MgTi3Fe4 (R-3m) was studied in HSE06 (remark: doubtful: it includes the strain energy of another functional's geometry), where its ΔH_f equals -0.04 eV per atom.

Within r²SCAN, LuIn2 (P6/mmm) is found to have a ΔH_f of -0.43 eV per atom.

Within MACE-MPA-0 (machine-learned potential), Mn2AgSnSe4 (I-42m) is found to have a ΔH_f of -0.36 eV per atom.

Pb3SnSeSTe2 (Pm) (Pm ordering, 20% unlike pairs) was studied in vdW-DF3-opt1 (remark: doubtful: it includes the strain energy of another functional's geometry), where its ΔH_f equals -0.45 eV per atom.

ordered Cs2Rb0.5K0.5Bi (P-62m) was studied in PET-OMat-S (machine-learned potential), where its ΔH_f equals -0.36 eV per atom.

Within LDA, C7H5BrO2 (P21) (remark: doubtful: it includes the strain energy of another functional's geometry) is found to have a ΔH_f of -0.27 eV per atom.

YPdAu4 (Cmcm) was studied in SevenNet-0 (machine-learned potential) (remark: doubtful: it relaxed to a cell whose proportions differ from the given one's by over 8%), where its ΔH_f equals -0.54 eV per atom.

Within HSE06, Tl2LiMnH6 (P-3m1) (remark: doubtful: it includes the strain energy of another functional's geometry) is found to have a ΔH_f of 0.14 eV per atom.

Ag2GeS2Te (Imm2) was studied in PET-MAD-S 1.6 (machine-learned potential), where its ΔH_f equals -0.24 eV per atom.

Within vdW-DF-cx, Ag3Ir2Co5 (P3m1) (remark: doubtful: it includes the strain energy of another functional's geometry) is found to have a ΔH_f of 0.24 eV per atom.

Within r²SCAN, Ba2Pd4Zn3Ga (P-4m2) is found to have a ΔH_f of -0.58 eV per atom.

Mg6SnO8 (Fm-3m) was studied in LAK (remark: doubtful: it includes the strain energy of another functional's geometry), where its ΔH_f equals -2.75 eV per atom.

Sc4AgNi2Zn (R-3m) was studied in BEEF-vdW, where its ΔH_f equals -0.37 eV per atom.

Within r2SCAN+D3(BJ), LuCuCdAs2 (P3m1) (remark: doubtful: it includes the strain energy of another functional's geometry) is found to have a ΔH_f of -0.69 eV per atom.

Within PET-MAD-S 1.6 (machine-learned potential), MoPt2Se5Te (Cm) (remark: doubtful: it includes the strain energy of another functional's geometry) is found to have a ΔH_f of -0.38 eV per atom.

Within rev-vdW-DF2, PbB2F8 (P-3m1) is found to have a ΔH_f of -2.81 eV per atom.

Nb2Sn3S2Se8 (P3m1) was studied in HSE06 (remark: doubtful: it includes the strain energy of another functional's geometry), where its ΔH_f equals -0.56 eV per atom.

Within r²SCAN, ZrNiAgSi2 (I-4m2) is found to have a ΔH_f of -0.44 eV per atom.

Within r²SCAN, BeNaAgSiSe4 (C2) is found to have a ΔH_f of -0.68 eV per atom.

Within RPA@r2SCAN, CrIr2Zn (P4/mmm) (remark: doubtful: it includes the strain energy of another functional's geometry) is found to have a ΔH_f of -0.24 eV per atom.

Within vdW-DF2, In2SbTe3 (P-3m1) (remark: doubtful: it includes the strain energy of another functional's geometry) is found to have a ΔH_f of -0.11 eV per atom.

BiTe (P63/mmc) was studied in r²SCAN, where its ΔH_f equals -0.02 eV per atom. In experiments on BiTe (P-3m1), the formation enthalpy is -34 kJ/mol (298 K, EMF of concentration cells).

La2Ir4GePb3 (P-4m2) was studied in PBEsol, where its ΔH_f equals -0.24 eV per atom.

Mg4Ag3Ge (R-3m) was studied in PET-MAD-S 1.6 (machine-learned potential), where its ΔH_f equals -0.19 eV per atom.